CaSnSiO5 (C2/c): calculated and measured properties

Static dielectric constant. Calculations give 18.1 with revPBE, 19.3 with HSEsol, 18.4 with HSE06+D3, 18.2 with r²SCAN, 16.5 with HSE06, 19.2 with r²SCAN+rVV10, 17.1 with r²SCANh, 20 with GGA-PBE, 17.6 with RPBE, 18.9 with r²SCAN+D4, 16.1 with B3LYP, 21.1 with revPBE+D3, 16.6 with PBE0 and 19.2 with r²SCAN+D3. In the lab it is 11.4 (polycrystal, microwave dielectric measurement).

Density. Calculations give 4.55 g/cm³ with r²SCANh, 4.52 g/cm³ with r²SCAN, 4.51 g/cm³ with HSE06, 4.57 g/cm³ with r²SCAN+rVV10, 4.37 g/cm³ with GGA-PBE and 4.509 g/cm³ with GGA-PBEsol. Experiment gives 4.3 g/cm³ (malayaite).

Volume. Calculations give 12.37 Å³/atom with rev-vdW-DF2, 12.69 Å³/atom with GGA-PBE, 11.97 Å³/atom with HSE06+D3, 12.35 Å³/atom with AM05, 12.26 Å³/atom with vdW-DF-cx, 12.28 Å³/atom with PBE0, 11.8 Å³/atom with LDA, 12.25 Å³/atom with r²SCAN, 12.25 Å³/atom with GGA-PBEsol, 12.31 Å³/atom with vdW-DF3-opt2, 13 Å³/atom with revPBE, 13.11 Å³/atom with RPBE, 12.5 Å³/atom with rigid-ion Morse (force field) and 12.29 Å³/atom with HSE06. Experiment gives 12.16 Å³/atom (diffraction), 12.17 Å³/atom (diffraction), 12.13 Å³/atom (300 K, diffraction) and 12.17 Å³/atom (diffraction).